Crystal; Symmetry; Case; Method; Remark; Result; measured
face-centered cubic Ir; -; (110) slab, 5.5 Å thick layer; DFT-LDA; doubtful: it includes the strain energy of another functional's geometry; surface energy 3.5 J/m²; -
B2 FeCo; #221; -; DFT (PBE); -; "lattice constant a 2.845 Å; density 8.277 g/cm³; mean distance to the nearest neighbour 2.464 Å; shortest distance between two atoms 2.464 Å"; a = 2.857 Å (CsCl type), density = 8.2 g/cm³ (wairauite)
ZrSiO4; #44; neutral Va_Si, 36-atom host supercell; r²SCANh; -; "calculated widest gap near the Fermi level 4.115 eV; calculated gap between filled and empty levels 4.115 eV"; undoped ZrSiO4 (I41/amd): band gap = 7.1 eV (estimate from synchrotron-excited luminescence spectra)
BCT-ZnO; -; (110) slab, 17.6 Å thick layer; r2SCAN meta-GGA; -; calculated band gap 1.3 eV; bulk ZnO (phase not stated): band gap = 3.2 eV (probably optical gap)
BN; #42; two-dimensional (2D) nanosheet, 2-layer; r2SCAN meta-GGA; -; ionization energy 6.0 eV; -
ordered Hf0.5Zr0.25Ti0.25O2; #10; -; DFT (PBEsol); -; calculated band gap 2.4 eV; -
PtSnS4; -; two-dimensional (2D) nanosheet; HSE06 hybrid DFT; -; calculated band gap 2.2 eV; -
ferruccite (NaBF4); Cmcm; (001) surface, 13.8 Å film; PBE+D3(BJ); doubtful: it includes the strain energy of another functional's geometry; surface energy 0.2 J/m²; -